compound; symmetry; system; theory; remark; result; observed
K2Zr2O5; Pnna; -; r2SCAN+rVV10; -; formation energy -3.1 eV per atom; -
GdHI2; P63/mmc; -; r2SCAN+rVV10; -; formation energy -1.4 eV per atom; -
Zr2GeAs3; No. 115; -; r2SCAN; -; "field gradient Vzz at As -17.27 10²¹ V/m²; asymmetry η of the gradient at As 0.00; quadrupole resonance frequency of ⁷⁵As 64.9 MHz; quadrupole coupling of ⁷⁵As 129.8 MHz"; -
Sr7In3N2; Cmmm; -; r2SCAN; -; net magnetic moment 0.0 μB per atom; -
ordered ZnTe0.5Se0.5; No. 160; -; HSE06; -; computed least direct gap 1.55 eV; ZnTe0.5Se0.5 (alloy, F-43m): band gap 2.3 eV
Ag2Al2TeSe3; C2; -; r2SCAN+rVV10; -; net magnetic moment 0.0 μB per atom; -
Sr2MnHfO6; No. 87; -; r2SCAN+U; -; "free path beyond which half of the heat is carried at 300 K by the Boltzmann equation in r2SCAN+U 3.0 nm; share of the heat-carrying phonons' scattering that is by four-phonon collisions at 300 K by the Boltzmann equation in r2SCAN+U 15.1 %"; -
Er2Si2O7; No. 12; -; HSE06; -; volume 13 Å³ per atom; Er2Si2O7 (P21/c): volume 12.69 Å³/atom (diffraction)
TiVB4; No. 191; -; phonons alone in r2SCAN, at 300 K; -; "mean free path of electrons at 300 K in r2SCAN, with any correction for spin-orbit coupling 12.3 nm; phonon-limited resistivity at 300 K in r2SCAN, with any correction for spin-orbit coupling 7.96 μΩ cm"; -
Sc2Sn2O7; No. 14; (12-1) slab; r2SCAN; may be polar; surface energy 1.1 J/m²; -
MnFeO3; No. 73; -; r2SCAN+U; the magnetic order is undecided; net magnetic moment 0.0 μB per atom; -
ordered Cd0.8Zn0.2Se; No. 160; -; r2SCAN+rVV10, without spin-orbit coupling, over all directions; -; mean electron effective mass 0.11 electron masses; -
half-Heusler MgAuSn; -; -; r2SCAN; -; "density 8.47 g/cm³; energy above competing phases -61 meV/atom; cohesive energy 3.25 eV/atom; states at Fermi level 0.33 per eV per atom"; -
Lu2Zr2O7; No. 12; -; r2SCAN, without spin-orbit coupling, over all directions; -; mean electron effective mass 0.51 electron masses; -
Mn3Cr(PO4)4; P1; -; r2SCAN+U; -; "largest atomic moment 3.30 μB; magnetisation 0.04 T; lead of parallel spins over the best other order -7 meV per magnetic atom"; -
NiRu3; No. 194; -; G0W0 from r2SCAN; -; "lifetime of electrons at 2 eV by G0W0 3.7 fs; inelastic mean free path of electrons at 2 eV by G0W0 2.07 nm; inelastic mean free path of electrons at 5 eV by G0W0 1.8 nm; lifetime of holes at 2 eV by G0W0 5.4 fs; inelastic mean free path of holes at 2 eV by G0W0 1.4 nm"; -
Ca3Pd; No. 62; -; r2SCAN; -; "root-mean-square Fermi velocity 3.84 10⁵ m/s; plasma frequency along a 2.77 eV; plasma frequency along b 2.34 eV; plasma frequency along c 2.85 eV"; -
Zn3BeTe4; No. 121; -; r2SCAN; -; formation energy -0.5 eV per atom; -
Al2SiTe; No. 122; (110) slab; r2SCAN; -; surface energy 0.7 J/m²; -
SrO2; No. 139; -; r2SCANh; -; volume 14 Å³ per atom; volume 13.76 Å³/atom (diffraction)
P2O5; Fdd2; -; r2SCAN; -; volume 13 Å³ per atom; volume 12.45 Å³/atom (diffraction)
MnGe; P213; -; r2SCAN+DMFT at 600 K with a fixed double counting; -; "resistivity's change with a tenth of the assumed scattering rate 1 %; paramagnet's power factor at 600 K by DMFT 0.0 μW/(cm K²); electrons' thermal conductivity at 600 K by DMFT 6.42 W/(m K)"; -
Sr2Ga3Sn; Fmmm; (111) surface; r2SCAN; -; work function 3.6 eV; -
α-quartz GeO2; -; -; r2SCAN+rVV10; -; formation energy -1.8 eV per atom; formation enthalpy -132.3 kcal/mol (hexagonal, α-quartz type, 298 K)
Sr3WO6; No. 14; -; HSE06; -; volume 15 Å³ per atom; -
KNa2BN2; I4/mmm; -; Meep, on r2SCAN with the gap of HSE06; -; efficiency of a flat lens's zone at 532 nm 16.3 %; -
CaThNb2O8; C2; -; Boltzmann equation in r2SCAN; -; "share of the lattice thermal conductivity that is tunnelling between modes at 300 K by the Boltzmann equation in r2SCAN 14.71 %; ratio of the best direction's lattice thermal conductivity to the worst's at 300 K by the Boltzmann equation in r2SCAN 1.51; lattice thermal conductivity in its worst direction at 300 K by the Boltzmann equation in r2SCAN 2.31 W/(m K); mean width of the phonons, as a share of their frequency, at 300 K by the Boltzmann equation in r2SCAN 2.96 %; mean lattice thermal conductivity in r2SCAN at 300 K 2.87 W/(m K)"; -
MnO2; No. 87; -; HSE06; -; "birefringence at 193 nm on HSE06's bands 0.502; refractive index at 193 nm on HSE06's bands 1.91"; -
LaSn2; No. 65; -; r2SCAN; -; formation energy -0.7 eV per atom; -
Fe3Co4Ga; R-3m; -; r2SCAN; -; volume 11 Å³ per atom; -
CaSc2O4; No. 62; -; r2SCAN; -; static dielectric constant 20; -
Bi3SbSe6; No. 11; -; r2SCAN+rVV10; -; "shear modulus 15 GPa; Young's modulus 39 GPa"; -